Simulation summary

compound; symmetry; system; method; result; experiment
antiperovskite SnCa3O; Pm-3m, No. 221; uniaxially strained by -4.5% along [111]; DFT (r2SCAN); lowest optical phonon at the zone centre (negative if imaginary) 108.6 cm⁻¹; -
rhombohedral NbNa7O6; R3, No. 146; -; DFT (r2SCAN); "lowest optical phonon at the zone centre (negative if imaginary) 73.83 cm⁻¹; mean electronic relative permittivity 3.151; long-wavelength refractive index (mean over directions) 1.775; birefringence (extraordinary less ordinary index) -0.025"; -
tetragonal CuRhZn2; P4mm, No. 99; -; PET-OMat-S (machine-learned potential); lowest optical phonon at the zone centre (negative if imaginary) 125.0 cm⁻¹; -
monoclinic Ca3WO6 (tricalcium tungstate); C2/m, No. 12; uniaxial strain ∥ [100]: +3%, transverse dimensions constant; DFT (r2SCAN); "lowest optical phonon at the zone centre (negative if imaginary) 20.35 cm⁻¹; mean electronic relative permittivity 4.002; long-wavelength refractive index (mean over directions) 2.000"; -
rhombohedral Sb4Se3; R-3m, No. 166; uniaxially strained by -1% along [1-100]; rVV10; lowest optical phonon at the zone centre (negative if imaginary) 28.46 cm⁻¹; -
MoW3; Immm; +2% biaxial strain in the (010) plane, other dimensions held; EAM (force field); lowest optical phonon at the zone centre (negative if imaginary) 126.0 cm⁻¹; -
WGa2; Cmcm; -; DFT-PBEsol; lowest optical phonon at the zone centre (negative if imaginary) 100.8 cm⁻¹; -
tetragonal Mo6NbTi; P4/mmm, No. 123; -; PET-OMat-S (machine-learned potential); lowest optical phonon at the zone centre (negative if imaginary) 144.7 cm⁻¹; -
trigonal Cu3Te2; P-3m1, No. 164; -; DFT-PBEsol; "lowest optical phonon at the zone centre (negative if imaginary) 75.59 cm⁻¹; resistivity from phonons at 300 K (in the basal plane) 15.25 μΩ cm; resistivity from phonons at 300 K (along c) 26.43 μΩ cm; electron-phonon coupling constant λ 0.320; electrons' mean free path at 300 K 9.984 nm"; -
orthorhombic Pt4La4SbP3; Imm2, No. 44; at the lattice parameters of La4Pt4SbAs3; MACE-MPA-0 (machine-learned potential); lowest optical phonon at the zone centre (negative if imaginary) 36.47 cm⁻¹; -
rhombohedral Y2Se3 (yttrium sesquiselenide); R-3c, No. 167; -; DFT-PBEsol; "lowest optical phonon at the zone centre (negative if imaginary) 52.32 cm⁻¹; mean electronic relative permittivity 7.443; long-wavelength refractive index (mean over directions) 2.728; birefringence (extraordinary less ordinary index) 0.005"; -
rhombohedral Al5N4Sb; R3m, No. 160; -; PET-MAD-S 1.6 (machine-learned potential); lowest optical phonon at the zone centre (negative if imaginary) 43.48 cm⁻¹; -
tetragonal Pd4Se; P-42_1c, No. 114; -3% (001) biaxial strain; hybrid DFT (HSE06); lowest optical phonon at the zone centre (negative if imaginary) 66.20 cm⁻¹; -
cubic La4O; Pm-3m, No. 221; -0.8% (110) biaxial strain; hybrid DFT (HSE06); lowest optical phonon at the zone centre (negative if imaginary) 72.54 cm⁻¹; -
monoclinic SbAsV2O8; P2, No. 3; -; DFT (r2SCAN); lowest optical phonon at the zone centre (negative if imaginary) -213.2 cm⁻¹; -
rutile MoO2; P42/mnm; -; DFT-PBEsol; lowest optical phonon at the zone centre (negative if imaginary) 146.0 cm⁻¹; -
rhombohedral Hg5SSeTe3; R3m, No. 160; uniaxial strain ∥ [0001]: +2%, transverse dimensions constant; DFT (r2SCAN); lowest optical phonon at the zone centre (negative if imaginary) 14.51 cm⁻¹; -
Zr2Co2Ag; Immm; -; DFT (r2SCAN); lowest optical phonon at the zone centre (negative if imaginary) 109.1 cm⁻¹; -
tetragonal Pd2PtMg; P4/mmm, No. 123; -; DFT-PBEsol; lowest optical phonon at the zone centre (negative if imaginary) 129.8 cm⁻¹; -
Pd3In; Pm-3m; +1.5% biaxial strain in the (111) plane, other dimensions held; DFT-PBEsol; lowest optical phonon at the zone centre (negative if imaginary) 115.0 cm⁻¹; -
rhombohedral GaBAs2; R3m, No. 160; pressurized to 7.5 GPa; MACE-MPA-0 (machine-learned potential); lowest optical phonon at the zone centre (negative if imaginary) 82.57 cm⁻¹; -
tetragonal NiRh2LiC; P4/mmm, No. 123; at the lattice parameters of MgRh2NiC; DFT (r2SCAN); lowest optical phonon at the zone centre (negative if imaginary) -80.63 cm⁻¹; -
tetragonal AgZnPO4 (silver zinc phosphate); I-4, No. 82; -0.8% (001) biaxial strain; DFT-PBEsol; "lowest optical phonon at the zone centre (negative if imaginary) 71.67 cm⁻¹; mean electronic relative permittivity 3.154; long-wavelength refractive index (mean over directions) 1.776; birefringence (extraordinary less ordinary index) -0.005"; -
ZnGaAlS4; I-4; -; DFT-PBEsol; "lowest optical phonon at the zone centre (negative if imaginary) 105.9 cm⁻¹; mean lattice thermal conductivity at 300 K 11.82 W/(m K); lattice thermal conductivity across the c axis at 300 K 10.67 W/(m K); lattice thermal conductivity along the c axis at 300 K 14.11 W/(m K); mean lattice thermal conductivity at 300 K with a single isotope of each element 12.14 W/(m K)"; -
Sn9C; R3m; -; SevenNet-l3i5 (machine-learned potential); lowest optical phonon at the zone centre (negative if imaginary) 18.21 cm⁻¹; -
orthorhombic ordered CdS0.25Se0.75; Pmn2_1, No. 31; pressurized to 1.5 GPa; DFT-PBEsol; lowest optical phonon at the zone centre (negative if imaginary) 30.25 cm⁻¹; -
K3H2F; Immm; at 1.5 GPa; DFT (r2SCAN); lowest optical phonon at the zone centre (negative if imaginary) 104.6 cm⁻¹; -
monoclinic CuAuCs4As2; C2/m, No. 12; pressurized to 6 GPa; DFT (r2SCAN); lowest optical phonon at the zone centre (negative if imaginary) 51.18 cm⁻¹; -
TaNb2P3; Imm2; -; DFT (r2SCAN); lowest optical phonon at the zone centre (negative if imaginary) 66.14 cm⁻¹; -
cubic ZnRu2Cr; Fm-3m, No. 225; pressurized to 10 GPa; hybrid DFT (HSE06); lowest optical phonon at the zone centre (negative if imaginary) 115.3 cm⁻¹; -
vacancy-ordered double perovskite rubidium hexachlorostannate; Fm-3m, No. 225; uniaxially strained by -2% along [001]; DFT (r2SCAN); "lowest optical phonon at the zone centre (negative if imaginary) 24.99 cm⁻¹; mean electronic relative permittivity 2.751; long-wavelength refractive index (mean over directions) 1.659; birefringence (extraordinary less ordinary index) 0.000"; unstrained Rb2SnCl6 (Fm-3m): refractive index 1.665 (powder, at 589 nm, grain immersion in white light)
rhombohedral ordered Mg0.25Zn0.75O; R-3m, No. 166; pressurized to 2 GPa; DFT-PBEsol; "lowest optical phonon at the zone centre (negative if imaginary) 100.6 cm⁻¹; mean lattice thermal conductivity at 300 K 6.959 W/(m K); lattice thermal conductivity across the c axis at 300 K 7.616 W/(m K); lattice thermal conductivity along the c axis at 300 K 5.644 W/(m K); mean lattice thermal conductivity at 300 K with a single isotope of each element 7.070 W/(m K)"; -